DFT results

crystal  space group  method  remark  ΔE<sub>f</sub> [eV/atom]  measured
BaPtO3  C2/m  HSE06  doubtful: it includes the strain energy of another functional's geometry  -1.60  -
Al<sub>4</sub>Se<sub>3</sub>STe<sub>2</sub>  Cm, monoclinic  MS0  -  -0.88  -
YScGe<sub>2</sub>  Pmc2<sub>1</sub>, orthorhombic  r2SCAN+D3(BJ)-ATM  -  -0.94  -
TiMo<sub>2</sub>W<sub>3</sub>PtAl  P1, triclinic  r2SCAN-L  -  -0.15  -
trinickel boride  Cmcm, orthorhombic  GGA-PBEsol  -  -0.27  Ni3B (orthorhombic, Pnma): formation enthalpy -88.9 kJ/mol, or -0.23 eV/atom (298 K)
CdBe<sub>2</sub>Se<sub>2</sub>S  Cc, monoclinic  PET-OMAD-S (machine-learned potential)  -  -0.76  -
MnNiCo<sub>6</sub>B<sub>4</sub>  Amm2, orthorhombic  r²SCAN  -  -0.23  -
hexagonal WSi2  P6222  PET-OMAD-S (machine-learned potential)  -  -0.39  WSi2 (I4/mmm): formation enthalpy -22.2 kcal/mol (298 K)
fluorite-type platinum dialuminide  Fm-3m, cubic  r2SCAN+SOC  doubtful: it includes the strain energy of another functional's geometry  -0.96  formation enthalpy -252 kJ/mol (quoted from the de Boer and Pretorius compilations)
Ta<sub>6</sub>CN<sub>5</sub>  Amm2, orthorhombic  vdW-DF-C09  doubtful: it includes the strain energy of another functional's geometry  -1.45  -
Ru<sub>2</sub>Ni<sub>3</sub>Pt<sub>5</sub>Pd<sub>2</sub>  Imm2, orthorhombic  HSE06  doubtful  -0.14  -
Sr2Ni6Sn  C2/m  r²SCAN  -  0.02  -
Ti<sub>6</sub>PtTe<sub>2</sub>  P-62m, hexagonal  GGA-PBEsol  -  -0.60  -
LaPd<sub>4</sub>Hg  F-43m, cubic  MACE-MPA-0 (machine-learned potential)  -  -0.64  -
Heusler Rh<sub>2</sub>CuSn  Fm-3m, cubic  LDA  doubtful: it includes the strain energy of another functional's geometry  -0.35  -
CaPdSnGe  Cmc21  PET-MAD-S 1.6 (machine-learned potential)  -  -0.64  -